Simulation summary

r²SCAN run on CoFe2Mn (I4/mmm, No. 139) finished: energy of formation = 0.04 eV/atom
r²SCAN run on AlGa2Mn3 (Cmmm, No. 65) finished: largest atomic moment = 3.37 μB, magnetisation = 0.00 T, size of the spin polarisation at Fermi level = 0.00 %, lead of parallel spins over the best other order = -60 meV per magnetic atom
the RPA on a reaction (on r2SCAN's orbitals) run on CuGaHf (P63/mmc, No. 194) finished: energy given off on taking up solid S by the RPA = 2.53 eV per S atom
r²SCAN run on CaCu2S2 (P-3m1) finished: volume = 17.1 Å³/atom
r2SCAN+rVV10 run on B4Fe2Mn (Immm, No. 71), nonmagnetic calculation finished: volume = 7.5 Å³/atom
r²SCAN run on B2Fe3Sc (P6/mmm, No. 191) finished: magnetisation μ0M in r2SCAN = 0.84 T
r²SCAN run on NiAs-type nickel(II) telluride, nonmagnetic calculation finished: computed band gap = 0.00 eV
G₀W₀@HSE06 with spin-orbit coupling run on BiIrZr (F-43m, No. 216) finished: inversion energy by G0W0 (negative if inverted) = 0.82 eV, margin of the class by G0W0 = 0.82 eV
r²SCAN run on CPV2 MAX phase, (20-21) slab finished: surface energy = 2.02 J/m2
r²SCAN run on C2TiV2 (R-3m, No. 166), (0001) slab finished: surface energy = 2.70 J/m2
r²SCAN run on Ag2CuSbS4 (I-42m) finished: energy of formation = -0.20 eV/atom
r2SCAN+rVV10 run on AgIn3P2Te2 (P-4m2, No. 115) finished: energy of formation = -0.31 eV/atom
r²SCAN run on bcc iron (Im-3m, No. 229), (1 1 1) slab finished: work function = 3.77 eV; vs expt.: work function 4.81 eV ((111) face)
r²SCAN run on AlNiS7Y3 (P63, No. 173) finished: bulk modulus = 68 GPa
r²SCAN run on Co3ErGa2 (P6/mmm, No. 191) finished: volume = 14.6 Å³/atom
G₀W₀@r2SCAN run on BaAl2SiS6 (P1) finished: computed excess of the least direct gap over the band gap by G0W0, before the exciton = 0.11 eV
spin-polarised G₀W₀@HSE06 (with r2SCAN+U's spin-orbit coupling added) run on LiMnO4V (Cmcm, No. 63) finished: splitting of the conduction edge between the spins by G0W0 from HSE06 with spin-orbit coupling = 0.00 eV, band gap by G0W0 from HSE06 with spin-orbit coupling = 4.13 eV, margin from the conduction edge up to the lowest empty d level by G0W0 from HSE06 with spin-orbit coupling = 0.00 eV
r2SCAN+DMFT at 600 K with no U on the anions, paramagnetic run on murdochite-type MnNi6O8, double counting: following, bands: r2scan, kelvin: 600 finished: paramagnet's gap by DMFT = 2.3 eV, paramagnet's largest lasting local moment along one axis by DMFT = 2.90 μB, largest instantaneous local moment along one axis by DMFT = 3.10 μB
r²SCAN run on Mn2Sn3O8 (P63mc) finished: net moment = 0.00 μB/atom
r²SCAN run on Fe5Al8 (I-43m) finished: volume = 13.1 Å³/atom
PBEsol+DMFT at 600 K with a fixed double counting run on Mg4MnB10 (P6/mmm) finished: magnetic ions' share of the states at the poorer edge of the gap by DMFT, taken as 0 if there is no gap or a wide band sets it = 0.00 %, mean lasting moment of the Mn atoms by DMFT = 2.56 μB
r²SCAN run on Ir3SiZn2 (Cmmm, No. 65) finished: net moment = 0.00 μB/atom
r²SCAN run on LiO4ScSi (Pnma, No. 62) finished: bulk modulus = 113 GPa; vs expt.: bulk modulus 118 GPa (olivine, single crystal, 300 K, isothermal, K' fixed at 4, high-pressure X-ray diffraction)
r2SCAN+U run on AgCrO4 (P-1, No. 2) finished: net moment = 0.00 μB/atom